## Sn3GeSi2N8 [R3m]
hybrid DFT (HSE06) results
calculated widest gap near the Fermi level: 2.497 eV
calculated gap between filled and empty levels: 2.497 eV

## K2MnI5 [#107], neutral missing I atom (v_I) (1-fold site), supercell of 32 atoms
hybrid DFT (HSE06) results
calculated widest gap near the Fermi level: 1.848 eV
net spin moment of the cell: 17 μB
largest spin moment on one atom: 4.371 μB

## PdCuGaO4 [#74], neutral missing Cu atom (v_Cu), supercell of 28 atoms
hybrid DFT (HSE06) results
remark: doubtful
calculated widest gap near the Fermi level: 0.358 eV

## Cd6STe5 [#21]
B1WC results
calculated widest gap near the Fermi level: 1.476 eV
calculated gap between filled and empty levels: 1.476 eV

## PbTi3O7 [#11], substitutional Au impurity at the Pb site (Au_Pb), 1-in-4 replacement
HSE12s results
remark: doubtful
calculated widest gap near the Fermi level: 2.067 eV

## InSbF6 [#12]
hybrid DFT (HSE06) results
calculated widest gap near the Fermi level: 4.130 eV
calculated gap between filled and empty levels: 4.130 eV

## SrCu2O4 [I41/a], Se substituting for O, 1 in 16
DFT (r2SCAN) results
calculated widest gap near the Fermi level: 0.493 eV
calculated gap between filled and empty levels: 0.493 eV

## GeS2O8 [#12], neutral Li interstitial defect (Li_i), supercell of 33 atoms
r2SCAN+D3(BJ) results
calculated widest gap near the Fermi level: 2.458 eV
calculated gap between filled and empty levels: 0.678 eV

## ZrGeO4 [#141], substitutional H impurity at the O site (H_O), 1-in-24 replacement
HSEsol results
calculated widest gap near the Fermi level: 3.445 eV
calculated gap between filled and empty levels: 0.897 eV
net spin moment of the cell: 1 μB
largest spin moment on one atom: 0.130 μB

## ZnCdTe2 [#160], substitutional Ag impurity at the Zn site (Ag_Zn), 1-in-7 replacement
DFT (PBEsol) results
calculated widest gap near the Fermi level: 0.810 eV
calculated gap between filled and empty levels: 0.000 eV

## MoO3-II
DFT (LDA) results
calculated widest gap near the Fermi level: 1.932 eV
calculated gap between filled and empty levels: 1.932 eV
experimental value: MoO3 (Pnma): band gap = 2.8 eV (powder, diffuse reflectance)

## HgZn3Te4 [Pmm2]
SOGGA results
calculated widest gap near the Fermi level: 0.510 eV
calculated gap between filled and empty levels: 0.510 eV

## InS [#58]
WC results
calculated widest gap near the Fermi level: 1.323 eV
calculated gap between filled and empty levels: 1.323 eV
experimental value: band gap = 2.11 eV (orthorhombic, single crystal, 10 K, optical absorption)

## Rb2MnF5 [#123]
PBE0 results
calculated widest gap near the Fermi level: 4.963 eV
calculated gap between filled and empty levels: 4.963 eV
largest spin moment on one atom: 3.459 μB
experimental value: ordered moment = 3.3 μB (for Mn, neutron powder diffraction)

## Mg3WO6 [R-3], Mo substituting for W (site 1 of 2), 1 in 4
DFT (PBEsol) results
calculated widest gap near the Fermi level: 2.739 eV
calculated gap between filled and empty levels: 2.739 eV

## Al6N5P [#157], substitutional C impurity at the P site (C_P), 1-in-6 replacement
HSEsol results
calculated widest gap near the Fermi level: 3.302 eV
calculated gap between filled and empty levels: 1.007 eV
net spin moment of the cell: 1 μB
largest spin moment on one atom: 0.356 μB

## Sb2Se2Te [#160], substitutional As impurity at the Sb site (As_Sb) (next to 3 Se and 3 Te), 1-in-14 replacement
rev-vdW-DF2 results
calculated widest gap near the Fermi level: 0.384 eV
calculated gap between filled and empty levels: 0.384 eV

## wurtzite InAs [P63mc]
PBE0-1/3 results
calculated widest gap near the Fermi level: 1.540 eV
calculated gap between filled and empty levels: 1.540 eV
experimental value: InAs (wurtzite, P63mc): band gap = 0.44 eV (nanostructure, 300 K, polarized photocurrent spectroscopy)

## SnTaNbO6 [#8], neutral missing O atom (v_O) (site 4 of 6), supercell of 27 atoms
DFT (r2SCAN) results
calculated widest gap near the Fermi level: 1.678 eV
calculated gap between filled and empty levels: 0.694 eV

## rock-salt AgCl [Fm-3m], Co substituting for Ag, 1 in 16
hybrid DFT (HSE06) results
remark: doubtful
calculated widest gap near the Fermi level: 1.169 eV
experimental value: undoped AgCl (rock-salt, Fm-3m): band gap = 3.2 eV (300 K, indirect)

## ZnSb2Te [#160], substitutional Se impurity at the Te site (Se_Te), 1-in-7 replacement
r2SCAN50 results
calculated widest gap near the Fermi level: 1.901 eV
calculated gap between filled and empty levels: 1.901 eV

## KAuI4O12 [P1], Sn substituting for I (site 3 of 4), 12.5% Sn
hybrid DFT (HSE06) results
calculated widest gap near the Fermi level: 1.571 eV
calculated gap between filled and empty levels: 1.399 eV
net spin moment of the cell: 1 μB
largest spin moment on one atom: 0.302 μB

## Ga5AlP4Sb2 [#25]
DFT (r2SCAN) results
calculated widest gap near the Fermi level: 0.698 eV
calculated gap between filled and empty levels: 0.698 eV

## SrTa4O11 [#182], substitutional Y impurity at the Ta site (Y_Ta) (site 1 of 2), 1-in-8 replacement
DD-r2SCANH results
calculated widest gap near the Fermi level: 3.200 eV
calculated gap between filled and empty levels: 2.656 eV
net spin moment of the cell: 2 μB
largest spin moment on one atom: 0.788 μB

## Mg8Si8SeO23 [#6]
DD-RSH-CAM results
remark: doubtful: the cells may differ in a second way, such as a distortion that only some of them made, so their differences needn't come from the stated change
calculated widest gap near the Fermi level: 6.929 eV

## CdIn2O4 [I41/amd], As substituting for In, 1 in 8
r2SCAN+rVV10 results
calculated widest gap near the Fermi level: 0.691 eV
calculated gap between filled and empty levels: 0.691 eV

## Li2VGeO5 [#129], substitutional Sn impurity at the Ge site (Sn_Ge), 1-in-4 replacement
DFT (PBEsol) results
calculated widest gap near the Fermi level: 2.239 eV
calculated gap between filled and empty levels: 0.178 eV

## Ba2Ca2As2O [#139], substitutional Ge impurity at the As site (Ge_As), 1-in-10 replacement
r2SCAN+D3(BJ)-ATM results
calculated widest gap near the Fermi level: 0.228 eV
calculated gap between filled and empty levels: 0.169 eV

## RbTlBr3 [#148], substitutional Cs impurity at the Rb site (Cs_Rb), 1-in-6 replacement
hybrid DFT (HSE06) results
remark: doubtful
calculated widest gap near the Fermi level: 1.770 eV

## Pb4S3Se [#47], substitutional Te impurity at the Se site (Te_Se), 1-in-4 replacement
r2SCANh results
calculated widest gap near the Fermi level: 1.026 eV
calculated gap between filled and empty levels: 1.026 eV

## GeAl2O4 [#40], neutral missing O atom (v_O) (site 3 of 3), supercell of 42 atoms
DD-r2SCANH results
calculated widest gap near the Fermi level: 5.150 eV
calculated gap between filled and empty levels: 5.150 eV

## RbCrC2O6 [#148], substitutional B impurity at the C site (B_C), 1-in-8 replacement
evGW@r2SCAN results
calculated widest gap near the Fermi level: 3.069 eV
calculated gap between filled and empty levels: 2.520 eV